DFT results

InB4P5 (Cm) was studied in DFT (PBEsol), where its ρ_calc equals 3.818 g/cm^3, its mean nearest-neighbour (NN) spacing equals 2.021 Å, its unit cell dimension a equals 11.17 Å, its cell length b equals 3.315 Å, its lattice constant c equals 8.353 Å and its lattice angle β of the conventional cell equals 118.3 degrees.
RuNiCu (P3m1) was studied in DFT (PBE), where its ρ_calc equals 9.947 g/cm^3, its mean nearest-neighbour (NN) spacing equals 2.538 Å, its unit cell dimension a equals 2.612 Å, its lattice constant c equals 6.309 Å and its average distance from the Ru site to its 12 nearest neighbors equals 2.611 Å.
Within DFT (PBE), Ti3SiGe4 (P-43m) is found to have a ρ_calc of 3.894 g/cm^3, a mean nearest-neighbour (NN) spacing of 2.478 Å, a unit cell dimension a of 5.820 Å and an average distance from the Ti site to its 4 nearest neighbors of 2.550 Å.
WNi2Al (Fm-3m) was studied in DFT (PBE), where its ρ_calc equals 10.55 g/cm^3, its mean nearest-neighbour (NN) spacing equals 2.560 Å, its unit cell dimension a equals 5.912 Å and its average distance from the W site to its 8 nearest neighbors equals 2.560 Å.
ordered Hf0.25Zr0.75S2 (Amm2) was studied in DFT (PBEsol), where its ρ_calc equals 4.920 g/cm^3, its mean nearest-neighbour (NN) spacing equals 2.529 Å, its unit cell dimension a equals 4.361 Å, its cell length b equals 8.709 Å, its lattice constant c equals 12.60 Å and its average first-shell bond length around the S site equals 2.800 Å.
CoAg (Cmmm) was studied in DFT (PBEsol), where its ρ_calc equals 10.14 g/cm^3, its mean nearest-neighbour (NN) spacing equals 2.514 Å, its unit cell dimension a equals 5.463 Å, its cell length b equals 14.87 Å, its lattice constant c equals 2.691 Å and its average distance from the Ag site to its 12 nearest neighbors equals 2.747 Å.
CuTlAl (Fmmm) was studied in DFT (PBEsol), where its ρ_calc equals 8.565 g/cm^3, its mean nearest-neighbour (NN) spacing equals 2.671 Å, its unit cell dimension a equals 5.286 Å, its cell length b equals 8.530 Å and its average distance from the Tl site to its 15 nearest neighbors equals 3.268 Å.
SnOS (P2_13) was studied in DFT (PBE), where its ρ_calc equals 5.654 g/cm^3, its mean nearest-neighbour (NN) spacing equals 2.316 Å, its unit cell dimension a equals 5.808 Å and its average distance from the Sn site to its 3 nearest neighbors equals 2.143 Å. In experiments on SnOS (phase not stated), the density is 5.31 g/cm³ (experimental, not X-ray).
EuPbHfTiO6 (F-43m) was studied in DFT (PBE), where its ρ_calc equals 8.557 g/cm^3, its mean nearest-neighbour (NN) spacing equals 2.161 Å, its unit cell dimension a equals 8.088 Å and its average distance from the Pb site to its 12 nearest neighbors equals 2.860 Å.
Within DFT (PBEsol), ordered Ge0.5Sn0.5O2 (Pmmm) is found to have a ρ_calc of 6.485 g/cm^3, a mean nearest-neighbour (NN) spacing of 1.953 Å, a unit cell dimension a of 3.060 Å, a cell length b of 6.512 Å, a lattice constant c of 6.560 Å and an average distance from the Sn site to its 6 nearest neighbors of 2.027 Å.
21R-SiC (R3m) was studied in DFT (PBEsol), where its ρ_calc equals 3.216 g/cm^3, its mean nearest-neighbour (NN) spacing equals 1.886 Å, its unit cell dimension a equals 3.081 Å, its lattice constant c equals 52.90 Å and its shortest interatomic distance involving Si equals 1.886 Å. Measurements on SiC (R3m) find a = 3.079, c = 52.88 Å (21R). Measurements on SiC (6H, P63mc) find a density of 3210 kg/m³ (300 K).
Within DFT (PBEsol), γ-MgH2 (Pbcn) (started as Pca21) is found to have a ρ_calc of 1.483 g/cm^3, a mean nearest-neighbour (NN) spacing of 1.903 Å, a unit cell dimension a of 4.468 Å, a cell length b of 5.389 Å, a lattice constant c of 4.895 Å and a shortest interatomic distance involving Mg of 1.903 Å. As measured, it has a = 4.521, b = 5.438, c = 4.934 Å (295 K, powder diffraction, on the paper's own axes). As measured, MgH2 (tetragonal, P42/mnm) has a density of 1.45 g/cm³ (298 K).